formula; space group; system; expt.; functional; result
(110)-oriented Ga₂AuPtLa surface; P4/nmm; slab thickness = 8.7 Å; -; r²SCAN; "average nearest-neighbor distance ⟨d_NN⟩ 2.643 Å; z_max − z_min of the slab's atomic positions 7.053 Å; shortest interatomic distance 2.464 Å"
UOS; P4/nmm; -; volume = 16.48 Å³/atom (diffraction); SevenNet-l3i5 (machine-learned potential); atomic volume 16.2 Å^3/atom
(100)-oriented NiCoLaAs₂ surface; I4̄m2; slab thickness = 4.1 Å; -; PBEsol; γ_surf 1.11 J/m²
Bi₃Mn₂; R3̄c; -; -; HSE06; net spin moment 1.50 Bohr magnetons per atom